At the HSE06 level, Mo4Ta (P-1, no. 2) shows a computed electronic band gap of 0.0 eV. According to mBEEF, Ni8CrV (P4/m, no. 83) has an electronic density of states near the Fermi level (within about 0.2 eV) of 1.176 states/eV per atom. At the PET-OMat-S (machine-learned potential) level, Heusler Co2MnGa (Fm-3m) (+1.5% uniaxial strain along [111]) shows an E_strain of 2.584 meV/atom and a σ (uniaxial, tension positive) of 4.699 GPa. At the GGA-PBEsol level, ZnPdLaCa (Amm2, no. 38) shows a Voigt-Reuss-Hill Poisson ratio ν_VRH of 0.355, a polycrystalline longitudinal sound velocity of 3.544 km/s, a transverse elastic wave velocity in the polycrystal of 1.682 km/s and a Debye temperature from elastic constants of 193.4 K. According to r²SCAN, MgGeSb2 (I-42d, no. 122) has a lowest zone-center optical phonon frequency (negative if imaginary) of 49.47 cm^-1. At the HSE06 level, In2Al4P3Sb3 (P3m1) shows a CBM effective mass of 0.13 mₑ. In experiments on BiFeO3 (R3c), the ordered moment is 3.9 μB (for Fe, give or take 0.2, including the spin that spreads onto neighbouring oxygen, at 5 K, by inelastic neutron scattering, on a single crystal). At the HSE06 level, rhombohedral bismuth ferrite (R3c, no. 161) ((10-10)-plane biaxial strain: -1%) shows a computed lowest direct bandgap of 3.515 eV, a max. atomic spin moment m_s of 4.059 Bohr magnetons, an E_strain of 1.067 meV/atom and a half-trace of the in-plane stress tensor (compression negative) of -1.342 GPa. According to HSE06, MgTiCuZn (F-43m) (+3% biaxial strain in the (110) plane, other dimensions held) has an electronic density of states near the Fermi level (within about 0.2 eV) of 0.432 states/eV per atom, a Fermi-surface average of v_F of 5.341 10⁵ m/s, an E_strain of 18.31 meV/atom and a half-trace of the in-plane stress tensor (compression negative) of 5.935 GPa.